| formula | space group | case | functional | remark | result | experiment |
|---|---|---|---|---|---|---|
| Ni3Sn4 | C2/m | (001) surface, 5.1 Å film | PET-OMat-S (machine-learned potential) | - | surface energy 0.80 J/m2 | - |
| rutile titanium dioxide (100) surface | P42/mnm | 9.2 Å film | PBEsol | - | ionization energy 7.71 eV | TiO2 (P42/mnm): ionisation energy 7.36 eV (single crystal, (001) face, photoelectron spectroscopy) |
| Pd3PtAs8 | R-3 | - | PET-OMAD-S (machine-learned potential) | - | transverse speed of sound in a polycrystal 2.667 km/s; elastic Debye temperature 338.4 K | - |
| VReSe2S2 | - | free-standing 2D crystal | PBEsol | doubtful | electron affinity 4.19 eV | - |
| Bi3SbTe6 | Pm | free-standing 2D crystal, 2 layers | PBE+D3 | doubtful | electron affinity 4.40 eV | - |
| Ta2MoN3 | R32 | - | MACE-MPA-0 (machine-learned potential) | - | transverse speed of sound in a polycrystal 3.316 km/s; elastic Debye temperature 504.0 K | - |
| L10 NiFe (101) surface | P4/mmm | 6.2 Å film | LDA | - | work function 4.89 eV | - |
| ordered Sn0.5Si0.5O2 | I41md | - | PBEsol | - | bulk modulus 215 GPa | - |
| ZrWAl6 | C2/m | neutral H interstitial, under +1% of biaxial strain in the (001) plane ({101} on the underlying tetragonal axes), 24-atom cell | revTPSS | - | density of states within about 0.4 eV of the Fermi level 0.317 states/eV per atom | - |
| olivine lithium iron arsenate | Pnma | - | PBE | not the ground state | energy of formation -1.39 eV/atom | - |
| WCu | Cmme | - | EAM (force field) | doubtful: it relaxed to a cell whose proportions differ from the given one's by over 8% | volume 15.0 Å³/atom | - |
| β-tin silicon (001) surface | - | 4.0 Å film | PBEsol | - | density of states within about 0.4 eV of the Fermi level 0.440 states/eV per atom | - |
| aluminum | Fm-3m | - | PBE | - | density of states within about 0.2 eV of the Fermi level 0.406 states/eV per atom; mean Fermi velocity 14.30 10⁵ m/s | - |
| ordered Cd0.5Zn0.5Te | P3m1 | neutral Cd on the Zn site, 36-atom cell | r²SCAN | - | mean outward shift of the defect site's first shell of neighbours 0.144 Å; largest shift of a host atom 0.150 Å | - |
| chalcopyrite cadmium germanium phosphide (110) surface | - | 6.1 Å film | revPBE | - | computed band gap 0.60 eV | CdGeP2 (chalcopyrite, I-42d): band gap 1.72 eV (300 K, direct, undoped) |
| indium arsenide | - | film, in (110) orientation,, about 11 Å thick | HSE06@PBE | - | computed smallest direct gap 1.039 eV | - |
| ordered Cd0.5Zn0.5S | P3m1 | neutral Zn vacancy defect (site 2 of 2), 32-atom cell | HSE06 | - | computed widest gap near the Fermi level 2.249 eV; computed gap between filled and empty levels 0.000 eV; net spin moment of the cell 1.999 μB; largest spin moment on one atom 0.288 μB | - |
| CuO | F-43m | - | BLYP | - | density of states within about 0.4 eV of the Fermi level 1.065 states/eV per atom | - |
| tin diselenide | - | free-standing 2D crystal, under +1.5% of biaxial strain in its plane | PBEsol | - | electron affinity 5.31 eV | - |
| Mg2Zn2S3Se | P3m1 | Se-site Sb, under +1.6% of biaxial strain in the (0001) plane (on the ordered crystal's own axes), 1 in 4 | HSE06 | doubtful | computed widest gap near the Fermi level 1.762 eV; net spin moment of the cell 0.000 μB; largest spin moment on one atom 0.000 μB | - |
| ordered AlSb0.25As0.75 | P-43m | - | MACE-MPA-0+D3(BJ) (machine-learned potential) | - | volume 24.0 Å³/atom | - |
| TiSSe | P3m1 | sheet, 1 layer | revPBE | doubtful: it includes the strain energy of another functional's geometry | energy of formation -1.17 eV/atom | - |
| AuGaAl (110) surface | P4mm | 12.9 Å film | PBEsol | - | density of states within about 0.2 eV of the Fermi level 0.325 states/eV per atom | - |
| YGa2 | P6/mmm | Ga-site Li, 1 in 16 | PBEsol | doubtful | substitution energy 0.63 eV | - |
| ordered FeS0.5Se0.5 | P4mm | - | rev-vdW-DF2 | - | volume 17.0 Å³/atom | - |
| B2 cobalt aluminide (110) surface | Pm-3m | 4.0 Å film | PBE | - | work function 4.72 eV | - |
| ordered InP0.6Sb0.4 | R3m | - | LDA | doubtful: it includes the strain energy of another functional's geometry | energy of formation -0.12 eV/atom | - |
| CoRh2Al3 | P-3m1 | - | PBE | - | energy of formation -0.90 eV/atom | - |
| TiVO4 | P-421m | (100) surface, 6.8 Å film | PBEsol | doubtful | density of states within about 0.2 eV of the Fermi level 0.297 states/eV per atom; spin polarisation near the Fermi level 70.83 % | - |
| rock-salt TiC | Fm-3m | Ta substituting for Ti, 1 in 16 | r²SCAN | - | substitution energy -0.04 eV | - |
| PdSeS | P212121 | - | PBEsol | - | energy of formation -0.29 eV/atom | - |
| InAlAsSb (11-20) surface | P3m1 | 6.4 Å film | LDA | - | mean distance to the nearest neighbour 2.539 Å; distance between the film's outermost nuclei 5.085 Å; shortest distance between two atoms 2.419 Å | - |